Simulation summary

compound; space group; system; expt.; method; remark; result
ZnMgO2; #141; -; ZnMgO2 (alloy, P63mc): band gap 4.5 eV (film); HSE06; -; theoretical minimum vertical gap between the valence and conduction bands 4.89 eV
La2LuScO6; R3; (01-15) surface; -; r2SCAN; -; γ_surf 1.38 J m-2
orthorhombic AlSmO3 (012) surface; -; -; -; r2SCAN; -; γ_surf 1.76 J m-2
RuCaF6; #148; -; -; r2SCAN; the magnetic order is undecided; net magnetization 0.25 μB per atom
Lu; P63/mmc; -; -; PBE; -; net magnetization 0.00 μB per atom
CoRhO4H2; #12; -; -; r2SCAN+rVV10; -; "K 179 GPa; G 59 GPa; Young's modulus 160 GPa"
Cs2YbI2Br2; I4/mmm; (110) surface; -; r2SCAN+rVV10; may be polar; γ_surf 0.46 J m-2
PdK2P2; #141; -; -; r2SCAN+rVV10; -; net magnetization 0.00 μB per atom